Calculated properties

We ran GGA-PBEsol on the manganese titanium gallium sulfide Mn2Ti3GaS8 (space group R-3m) (fixed Mn2Cr3GaS8 cell) and found that its bulk modulus B is 90 GPa.
When C15H15N3O2 (space group P-1) (under 1 GPa pressure) is calculated with vdW-DF2, the mh* (harmonic average over directions) is 2.533 m₀.
When the potassium titanium telluride KTiTe2 (space group R3m) (fixed KZrTe2 cell) is calculated with TPSS, the net spin moment is 0.25 Bohr magnetons per atom.
We ran HSE12 on CdZn2STe2 (space group C222) ((001)-plane biaxial strain: +2%) and found that its computed energy gap is 0.94 eV.
When the Na-Cd-Zn-Sn compound Na4CdZnSn2 (space group C2/m) is calculated with GGA-PBEsol, the mean density of states in a window of roughly ±0.2 eV centred on EF is 0.199 states/eV per atom, the isotropic shear modulus μ (Hill approximation) is 14.50 GPa, the VRH-averaged elastic modulus E is 35.49 GPa, the Poisson's ratio (Hill) is 0.224, the vL (polycrystal) is 3.208 km/s and the vt (polycrystal) is 1.914 km/s.
When C12H11Cl3CoN6 (space group P-1) (under 2 GPa pressure) is calculated with RS-DDH, the net spin moment is 0.09 Bohr magnetons per atom.
We ran GGA-PBEsol on the cerium hafnium oxide Ce2HfO6 (space group P-3m1) (uniaxial strain ε = -2% along [0001]) (remark: doubtful: the result may have an error that comes from the set-up or the analysis) and found that its electron band mass is 4.73 m₀.
We ran GGA-PBEsol on the scandium hafnium zirconium nitride Sc2Hf5ZrN8 (space group I4/mmm) (-3% (110) biaxial strain, out-of-plane dimension fixed) and found that its computed energy gap is 0.00 eV.
We ran PET-OMat-S (machine-learned potential) on the Au-Li compound Au7Li (space group I4/mmm) and found that its frequency of the lowest Γ-point optical mode (negative values denote imaginary frequencies) is 43.64 cm^-1.
We ran LDA on CdZn4Se3Te2 (space group Cm) (+1.6% biaxial strain in the (001) plane, other dimensions held) and found that its electron band mass is 0.05 m₀.
When the Cr-Ni-Cu compound Cr2NiCu (space group P4/mmm) is calculated with HSE12 (remark: doubtful: it relaxed to a cell whose proportions differ from the given one's by over 8%), the mean density of states in a window of roughly ±0.4 eV centred on EF is 0.409 states/eV per atom and the largest on-site spin moment is 3.845 μ_B.
When ScCoBC (space group Pmm2) is calculated with AM05 (remark: doubtful: it includes the strain energy of another functional's geometry), the enthalpy of formation is -0.31 eV per atom.
When InSc3STe5 (space group Cm) is calculated with r2SCAN+rVV10, the electron band mass is 0.41 m₀.
We ran HSE03 on the Nb-W-Mo compound NbW5Mo (space group Fmm2) (+2.25% (001) biaxial strain, out-of-plane dimension fixed) and found that its mean density of states in a window of roughly ±0.2 eV centred on EF is 0.358 states/eV per atom.
When ScInGaAlO6 (space group R3) is calculated with SevenNet-0+D3(BJ) (machine-learned potential), the bulk modulus B is 152 GPa.
When the niobium arsenide NbAs (space group I41md) is calculated with GGA-PBEsol, the frequency of the lowest Γ-point optical mode (negative values denote imaginary frequencies) is 150.4 cm^-1.
When Cr3Co (space group Pm-3n) is calculated with LDA, the net spin moment is 0.12 Bohr magnetons per atom.
We ran HSE06 on the copper indium manganese selenide Cu2InMnSe4 (space group I-42m) and found that its largest on-site spin moment is 4.277 μ_B.
When Ta3Zr2CN4 (space group P3m1) is calculated with rVV10, the mean density of states in a window of roughly ±0.2 eV centred on EF is 0.565 states/eV per atom.
We ran HSE06 on GaAl2B2P5 (space group R3m) and found that its computed energy gap is 1.48 eV.
We ran GGA-PBEsol on the cobalt palladium telluride Co3PdTe8 (space group C2/m) (uniaxial strain ε = -1.6% along [010]) and found that its mean atomic volume is 22.1 Å3/atom.
We ran GGA-PBEsol on TaNiCu2 (space group Pmmn) and found that its enthalpy of formation is -0.07 eV per atom.
When the scandium hafnium gold silicide ScHfAu4Si2 (space group Amm2) (-2.4% (001) biaxial strain, out-of-plane dimension fixed) is calculated with optB88-vdW, the mean density of states in a window of roughly ±0.2 eV centred on EF is 0.278 states/eV per atom.
We ran LDA on 6H-ZnS and found that its computed minimum direct energy gap is 2.390 eV. In experiments on it, the band gap is 3.84 eV (6H).
When the Ag-Ga compound AgGa (space group Pm-3m) is calculated with PET-OMat-S (machine-learned potential), the mean atomic volume is 17.8 Å3/atom. In experiments on it, the volume is 15.94 Å³/atom (diffraction).
When Cd4Se3Te (space group Cm) (+1.2% biaxial strain in the (100) plane) is calculated with HSE06@PBE, the computed energy gap is 1.11 eV.
When WCo8 (space group I4/mmm) is calculated with HSE06, the computed energy gap is 0.00 eV.
When the hafnium tin sulfide HfSnS4 (space group P-3m1) is calculated with r2SCAN+D3(BJ), the electron band mass is 0.65 m₀.
When the Sc-Pt-Li compound Sc5Pt4Li (space group P4/mmm) ((001)-plane biaxial strain: -2.4%) is calculated with PET-OMAD-S (machine-learned potential), the strain energy per atom is 7.858 meV per atom and the mean in-plane stress (negative in compression) is -2.752 GPa.
When Zn2GeO4 (space group I-42d) is calculated with HSE06+BSE, the n at 589 nm including e–h interaction is 1.938. Experimentally, Zn2GeO4 (R-3) has a refractive index of 1.769 (at 589 nm, middle principal value).
We ran PET-MAD-S 1.6 (machine-learned potential) on Rb2Sc2P2S (space group I4/mmm) and found that its mean atomic volume is 28.3 Å3/atom.
We ran HSE06 on the magnesium tin selenide Mg2SnSe4 (space group Fd-3m) and found that its computed minimum direct energy gap is 0.465 eV and its mh* (harmonic average over directions) is 0.557 m₀.